Calculated properties

[r²SCAN+D3(BJ)] Al4 N3 P1 (space group P4̄3m, no. 215): calculated minimum vertical band gap = 0.284 eV
[rVV10] Al2 Br1 Cl1 S2 (space group Cm, no. 8): calculated minimum vertical band gap = 3.156 eV
[ωB97X] B1 F1 Te1 (space group R3m, no. 160): calculated minimum vertical band gap = 7.924 eV
[MS0] SnO₂ (stannic oxide) (space group P2₁, no. 4): calculated minimum vertical band gap = 2.515 eV [experiment: SnO2 (rutile, P42/mnm): band gap = 3.8 eV (powder, UV-vis-NIR diffuse reflectance)]
[HSE] wurtzite carborundum, ε_[11̄00] = -1.6%, uniaxial: calculated minimum vertical band gap = 5.121 eV [experiment: unstrained SiC (cubic, F-43m): smallest direct gap = 6.0 eV (300 K)]
[GGA-PBEsol] ScTaO4 (space group I41/amd): calculated minimum vertical band gap = 3.911 eV
[TASK] half-Heusler lithium zinc arsenide (space group F4̄3m, no. 216): calculated minimum vertical band gap = 1.931 eV [experiment: band gap = 1.51 eV]
[ωB97X] As3 B4 Bi3 Ga2 (space group P3m1, no. 156): calculated minimum vertical band gap = 4.548 eV
[ωB97X] As3 I4 P1 Te4 (space group P3m1, no. 156), ε_[11̄00] = +1.6%, uniaxial: calculated minimum vertical band gap = 4.824 eV
[GGA-PBEsol] BaMg₅P₄ (barium magnesium phosphide) (space group P3̄m1, no. 164): calculated minimum vertical band gap = 1.462 eV
[DD-r²SCANH] Ba1 I1 O6 Rb1 Sr1 (space group R3, no. 146): calculated minimum vertical band gap = 5.787 eV
[HSEsol] 2H-cadmium(II) iodide: calculated minimum vertical band gap = 3.458 eV [experiment: CdI2 (P63mc): smallest direct gap = 3.8 eV (at an unstated temperature, by optical reflectivity, on a single crystal)]
[r²SCAN] Mg₃Al₂O₆ (magnesium aluminum oxide) (space group R3m, no. 160), in the unit cell of Mg₃Ga₂O₆: calculated minimum vertical band gap = 4.133 eV
[HISS+SOC] CaYAgSe₃ (calcium yttrium silver selenide) (space group Cmcm, no. 63), in the unit cell of SrYAgSe₃: calculated minimum vertical band gap = 2.680 eV
[WC] MgSiO₃ (magnesium metasilicate) (space group R32, no. 155), at 4 gigapascals: calculated minimum vertical band gap = 5.613 eV [experiment: MgSiO3 (enstatite, Pbca) at ambient pressure: band gap = 8.8 eV (300 K, normal-incidence specular reflectance)]
[GW (G0W0@r²SCAN)] Ba1 O6 P1 V1 (space group P312, no. 149), in the unit cell of BaVAsO₆: calculated minimum vertical band gap = 2.925 eV
[PBEsol+D3(BJ)] BrF₅ (bromine(V) fluoride) (space group Cmc2₁, no. 36), at 4.5 gigapascals: calculated minimum vertical band gap = 2.300 eV
[HSE] Ba₂LaTaO₆ (barium lanthanum tantalum oxide) (space group R3̄, no. 148), under biaxial strain of -3% in the (0001) plane: calculated minimum vertical band gap = 4.987 eV
[r²SCAN+D3(BJ)] MgHfSiO5 (space group Cc): calculated minimum vertical band gap = 5.215 eV
[HSEsol] MgZnO₂ (magnesium zinc oxide) (space group C2/m, no. 12), ε_[010] = -1%, uniaxial: calculated minimum vertical band gap = 4.226 eV [experiment: MgZnO2 (alloy, P63mc): band gap = 4.5 eV (film)]
[DD-RSH-CAM] As6 B7 N1 (space group I4̄m2, no. 119): calculated minimum vertical band gap = 0.970 eV
[MVS] LaYNb₂O₈ (lanthanum yttrium niobium oxide) (space group I4̄, no. 82): calculated minimum vertical band gap = 4.759 eV
[HSEsol] SnCl₃ (tin chloride) (space group C2/m, no. 12), at 2 gigapascals (remark: doubtful: the cells may differ in a second way, such as a distortion that only some of them made, so their differences needn't come from the stated change): calculated minimum vertical band gap = 3.451 eV
[HISS] AgLiTe (silver lithium telluride) (space group Pnma, no. 62), in the unit cell of NaLiTe: calculated minimum vertical band gap = 1.929 eV
[r²SCAN+D3(BJ)] ZrTi₂SnS₈ (zirconium titanium tin sulfide) (space group P2/m, no. 10), (001)-plane biaxial strain: +1.5%, cell clamped out of plane: calculated minimum vertical band gap = 0.654 eV
[evGW0@r²SCAN] Sc2InGaN4 (space group C2/m): calculated minimum vertical band gap = 3.137 eV
[r²SCAN] Ag1 Cu1 Ge1 Hg1 S4 (space group I4̄, no. 82), in the unit cell of AgCuHgSnS₄ (remark: doubtful: the gap is so narrow that the bands may be crossed or inverted): calculated minimum vertical band gap = 0.113 eV
[LDA] scheelite yttrium orthoniobate: calculated minimum vertical band gap = 4.094 eV [experiment: YNbO4 (C2/c): band gap = 4.1 eV (powder, absorption edge and luminescence excitation)]
[DD-RSH-CAM+SOC] Bi2 O6 Se1 (space group Ccce, no. 68): calculated minimum vertical band gap = 3.861 eV
[HSE] Al1 As1 Ga1 In2 Sb3 (space group P1, no. 1), under biaxial strain of +1% in the (001) plane: calculated minimum vertical band gap = 0.698 eV, E_strained − E_unstrained = 1.466 meV/atom, average in-plane stress (σxx + σyy)/2 (tensile > 0) = 0.833 GPa
[LDA] AuIrSe₂ (gold iridium selenide) (space group R3̄m, no. 166): calculated minimum vertical band gap = 0.901 eV
[M06] Al3 As1 In1 Sb3 (space group Cm, no. 8), under biaxial strain of +3% in the (001) plane: calculated minimum vertical band gap = 1.131 eV